First-principles data

Formula; Space group; observed; Method; Volume per atom [Å^3/atom]
Hf3CuZn3; Imm2; -; DFT-r2SCAN; 17.2
C8H16N2O8S2; P-1; volume = 9.32 Å³/atom (295 K, diffraction); r2SCAN+rVV10; 8.8
Sc3Pd2Ge4; C2/m; -; DFT-r2SCAN; 17.9
SrAgPuS3; Cmcm; -; DFT-r2SCAN; 23.9
Na2MgZrS4; P2/m; -; DFT-r2SCAN; 20.1
NiPd3S4; P42/m; -; DFT-r2SCAN; 16.7
YMg14Bi; Amm2; -; DFT-r2SCAN; 23.7
Sc2Ta4Al3C3; C2/c; -; DFT-r2SCAN; 15.2
Nb3AlC; Cmcm; -; DFT-r2SCAN; 15.1
Ca3U2PuN6; C2/m; -; DFT-r2SCAN; 15.2
CuSeO4; C2221; -; DFT-r2SCAN; 14.0
Mg5Ga2; Ibam; volume = 20.68 Å³/atom (diffraction); DFT-r2SCAN; 20.1
Y5Cu4Ag; P4/mmm; -; DFT-r2SCAN; 21.4
Ag4In; Fdd2; -; DFT-r2SCAN; 18.2
Ag5Au12Al2; Immm; -; DFT-r2SCAN; 17.4
BiPtGaO6; P-31c; -; DFT-r2SCAN; 11.5
LaAg2Si2; P4/nmm; LaAg2Si2 (I4/mmm): volume = 19.63 Å³/atom (diffraction); DFT-r2SCAN; 20.1
Zr2Zn; Cmcm; -; DFT-r2SCAN; 20.0
GdPd2Au3; Imm2; -; DFT-r2SCAN; 18.6
MnNi3Pt12; P4/mmm; -; DFT-r2SCAN; 14.5
CaPt2Si2; P4/nmm; -; DFT-r2SCAN; 17.4
Sr2AgZn3Sn4; P-4m2; -; DFT-r2SCAN; 24.6
Ba8IrCu2; C2/m; -; r2SCAN+rVV10; 48.6
AgCu3Pd4O12; Im-3; -; r2SCAN+U; 10.3